Calculated properties

Cu2ZnSiTe4 in I-42m was studied in AMSET without the carriers' screening of phonons (r2SCAN's bands fitted to HSE06's, with spin-orbit coupling), where its Seebeck coefficient calculated with AMSET at 900 K and an electron concentration of 10¹⁹ cm⁻³ equals -328 uV/K and its polar optical phonon scattering rate of electrons in the pure crystal at 900 K equals 39.6 per ps.
NpNiRu in Imma, #74 was studied in r²SCAN, where its D_calc equals 13.68 g/cc, its E_compound − E_competing phases equals -17 meV atom⁻¹, its cohesive energy equals 5.38 eV atom⁻¹ and its DOS at the Fermi level equals 1.09 per eV per atom.
Ti2MoGe2 in P4/mbm, #127 was studied in PBEsol, where its D_calc equals 7.35 g/cc, its E_compound − E_competing phases equals -7 meV atom⁻¹ and its DOS at the Fermi level equals 0.34 per eV per atom.
Within Boltzmann equation in r2SCAN, keutschite (AgCu2AsS4) is found to have a ratio of coherence conductivity κc to total lattice thermal conductivity κL at 300 K (BTE with the r2SCAN functional) of 11.46 %, a max-to-min anisotropy ratio of the phonon thermal conductivity at 300 K from r²SCAN BTE calculations of 1.27, a lowest directional κL at 300 K (r2SCAN) of 1.06 W/m-K, a mean relative phonon linewidth at 300 K (BTE, r2SCAN) of 4.30 % and an orientation-averaged phonon thermal conductivity at 300 K from r²SCAN Boltzmann transport calculations of 1.25 W/m-K.
Within MPB, on r2SCAN+rVV10 with the gap of HSE06, SrMg2Ga2N4 in Cm, #8 is found to have a minimum waveguide pitch (two guides, λ = 1310 nm) of 1651 nm.
Within r2SCAN, on the structure from r2SCAN0, CsTlCaO3 in Cmcm, #63 is found to have an ε∞ (r2SCAN) of 3.97.
Within r²SCAN, an antiperovskite Sc3SnC(310) slab is found to have a specific surface energy of 1.70 J/m^2.
Within r2SCAN+rVV10, YVO3 in Pnma, #62 is found to have a V/N of 11.1 Å³ per atom. As measured, it has a volume of 11.14 Å³/atom (diffraction).
Within r2SCAN+rVV10, Pd3Te2 in Cmcm, #63 is found to have a net spin moment of 0.00 μB/atom.
Within r2SCAN+rVV10, Ba5Bi3O in Pnma, #62 is found to have a calculated electronic band gap of 0.00 eV.
Within HSE06, Ag2AlBSe4 in I-4, #82 is found to have a calculated smallest direct gap of 2.40 eV.
Within Boltzmann equation in PET-OMat, on a structure that the potential relaxed and DFT didn't, β-iron(II) molybdate (temperature: 300) (remark: without scattering by spins) is found to have a κL along b at 300 K (BTE, MLIP) of 1.43 W/m-K and a κL along c at 300 K (MLIP-BTE) of 1.61 W/m-K.
V7Ge in Pm-3, #200 was studied in r2SCAN+rVV10, where its V/N equals 13.2 Å³ per atom.
CaRhIn4 in Pmma, #51 was studied in r²SCAN, where its phonon-limited resistivity along the most conductive direction at 300 K equals 12.31 μΩ-cm.
Within r²SCAN, a ScHf3(30-31) slab in P6_3/mmc, #194 is found to have a specific surface energy of 1.87 J/m^2.
Within r2SCAN+U, with HSE06's ε∞, ZnCo3Fe8O16 in P-4m2, #115 is found to have a highest optical phonon frequency for q → 0 including the nonanalytic term of 661 cm⁻¹ and a zero-frequency birefringence of 0.0023.